Q: What does HSE06@PBE give for ordered In0.75Ga0.25Se0.5S0.5 in P3m1?
A: The calculated band gap is 1.24 eV.

Task: estimate the rVV10 result for BaPbSn2O6 in P4/mmm (remark: doubtful: it includes the strain energy of another functional's geometry).
Answer: formation energy -1.99 eV per atom

Q: What does r²SCAN give for ordered W0.5Mo0.5N in Pmm2 ((100) biaxial strain, ε = -2%)?
A: The calculated band gap is 0.00 eV.

Task: estimate the PET-OMat-S (machine-learned potential) result for Ni4In in P-6m2 (remark: without LO-TO splitting).
Answer: highest-frequency Γ mode without LO–TO splitting 275 cm-1

Task: estimate the PET-MAD-S 1.6 (machine-learned potential) result for PbCuPF in P4/mmm.
Answer: minimum optical phonon frequency ω_min at the Γ point (imaginary modes negative) -81.47 cm-1

Task: estimate the PBEsol result for TiTaNbC3 in I4mm ((001) biaxial strain, ε = -0.8%).
Answer: DOS near EF (about ±0.2 eV) 0.321 states/eV per atom, strain energy 3.287 meV/atom and mean in-plane stress (negative in compression) -6.383 GPa

Q: What does HSE06 give for CrBr2 in P-3m1?
A: The maximum local spin moment is 3.860 μ_B.

Task: estimate the PBE0 result for SrAl2PbO6 in R32.
Answer: calculated minimum vertical band gap 1.572 eV

Task: estimate the PBEsol result for Mg10GeBi in C2.
Answer: volume 22.5 Å3/atom

Q: What does PET-OMat-S (machine-learned potential) give for Cu2Mn2AsSb in P4mm (remark: not the ground state)?
A: The elastic stiffness c44 is 43.78 GPa.

Task: estimate the PBE result for CoZnOS in P3m1 ((0001) biaxial strain, ε = +1.2%).
Answer: DOS near EF (about ±0.2 eV) 0.260 states/eV per atom, mean Fermi speed 1.497 10⁵ m/s, spin polarization around the Fermi energy -85.13 % and maximum local spin moment 2.581 μ_B

Q: What does PBEsol give for BaTiO3 in Amm2 (under 2.5 GPa)?
A: The largest Ba–ligand distance in the first coordination shell is 2.876 Å and the volumetric strain is -1.843 %.

Task: estimate the PET-MAD-S 1.6 (machine-learned potential) result for InGaSnO5 in P2/m ((001) biaxial strain, ε = -1.5%).
Answer: volume 12.6 Å3/atom

Q: What does PET-OMAD-S+D3(BJ) (machine-learned potential) give for ordered Hf0.5Zr0.5Se2 in P-3m1 (remark: without LO-TO splitting)?
A: The highest-frequency Γ mode without LO–TO splitting is 271 cm-1.

Q: What does PBEsol give for ordered Sc0.25Ga0.25Al0.5N in P-42m?
A: The static dielectric constant κ is 10.4.

Task: estimate the PBE result for MoGeSi in Cmmm (uniaxial [001] strain of +1.2%).
Answer: a-axis length 4.635 Å, lattice constant b 8.058 Å, cell parameter along the c axis 4.692 Å, calculated density 7.455 g/cc, nearest-neighbor distance averaged over all atoms 2.639 Å and smallest first-neighbour distance of silicon 2.588 Å

Task: estimate the PBE result for Sn2Si6C7Ge in P3m1 ((0001) biaxial strain, ε = +2.4%).
Answer: lattice strain Δd/d0 of the (0001) planes -1.006 %

Task: estimate the PBE+D3(BJ) result for WMo2S4Se2 in Cm (uniaxially strained by +1.5% along [010], zero transverse strain).
Answer: nearest-neighbor distance averaged over all atoms 2.427 Å, smallest first-neighbour distance of molybdenum 2.392 Å and largest Mo–ligand distance in the first coordination shell 2.537 Å

Q: What does PBE give for Ag in Im-3m?
A: The total density of states (TDOS) at EF is 0.284 states/eV per atom and the mean Fermi speed is 13.80 10⁵ m/s.

Q: What does PBE give for TbFe6Sn6 in Cmcm?
A: The a-axis length is 8.981 Å, the lattice constant b is 18.74 Å and the cell parameter along the c axis is 5.425 Å.
In the lab, it shows a = 8.92, b = 18.62, c = 5.39 Å (diffraction, on the paper's own axes).

Q: What does rev-vdW-DF2 give for Ti2NiCu in P21/m (remark: doubtful: it includes the strain energy of another functional's geometry)?
A: The formation energy is -0.23 eV per atom.

Q: What does r²SCAN give for Cr7Ag6O14 in R-3?
A: The net magnetic moment μ is 0.74 Bohr magnetons per atom.

Task: estimate the GLLB-SC result for ordered In0.5Ga1.5O3 in R3 (uniaxial [0001] strain of +1.5%).
Answer: calculated minimum vertical band gap 4.222 eV
Experiment gives In0.5Ga1.5O3 (alloy, monoclinic beta-Ga2O3 type (dominant), C2/m) a band gap of 4.55 eV (film).

Q: What does PBE give for Nb3Rh3Co2 in Pbam?
A: The a-axis length is 5.493 Å, the lattice constant b is 10.97 Å and the cell parameter along the c axis is 3.904 Å.

Q: What does PBE give for CdF2 in P42/mnm (+1.2% biaxial strain in the (001) plane) (remark: doubtful)?
A: The directional harmonic mean hole mass ⟨1/mh*⟩⁻¹ is 1.553 m_e.

Task: estimate the SevenNet-0 (machine-learned potential) result for Sr2SbTaO6 in I4/m.
Answer: minimum optical phonon frequency ω_min at the Γ point (imaginary modes negative) -115.0 cm-1

Task: estimate the PBEsol result for Ruddlesden-Popper Ba2ZrO4 in I4/mmm.
Answer: volume 16.7 Å3/atom
Experimentally, Ba2ZrO4 (I4/mmm) has a volume of 17.16 Å³/atom (diffraction).

Task: estimate the TPSS result for HfMoCN in P3m1 (+3% (0001) biaxial strain, out-of-plane dimension fixed).
Answer: DOS near EF (about ±0.2 eV) 0.455 states/eV per atom and mean Fermi speed 3.702 10⁵ m/s

Q: What does PBEsol give for BaSrHgAs2 in P3m1?
A: The minimum optical phonon frequency ω_min at the Γ point (imaginary modes negative) is 56.28 cm-1.

Task: estimate the PBE result for Zr5CoGa3 in P63/mcm.
Answer: volume 19.1 Å3/atom

Q: What does LDA give for NbVGa6 in C2/m (remark: doubtful: it includes the strain energy of another functional's geometry)?
A: The formation energy is -0.29 eV per atom.

Q: What does PBEsol give for Mo4RuCo in R-3m (at 3 GPa)?
A: The volumetric strain is -1.397 %.